Crystal & Space group & Theory & Remark & net magnetic moment μ [μ_B/atom] & lab value \\
\hline
SnMn$_{3}$ & P6$_{3}$/mmc, no. 194 & DFT-HSE06 & in its own antiferromagnetic order & 0.00 & - \\
C15b Ni$_{5}$Zr & - & rev-vdW-DF2 & - & 0.00 & - \\
cubic Laves phase Ir$_{2}$Gd & - & rev-vdW-DF2 & - & 2.34 & saturation moment per atom = 2.28 μB (cubic Laves) \\
FeCo$_{2}$Si & Fm$\bar{3}$m, no. 225 & BEEF-vdW & - & 1.41 & saturation moment per atom = 1.5 μB (Heusler L2_1, low temperature magnetometry) \\
filled skutterudite Ru$_{4}$PrP$_{12}$ & - & vdW-DF2 & 4f moments left out & 0.00 & - \\
V$_{4}$KO$_{10}$ & Cmcm, no. 63 & rVV10 & in its own antiferromagnetic order & 0.00 & - \\
thortveitite-type Mn$_{2}$P$_{2}$O$_{7}$ & C2/m, no. 12 & PBE+U & in its own antiferromagnetic order & 0.00 & - \\
NiSO4 & Cmcm & vdW-DF2 & in its own antiferromagnetic order & 0.00 & - \\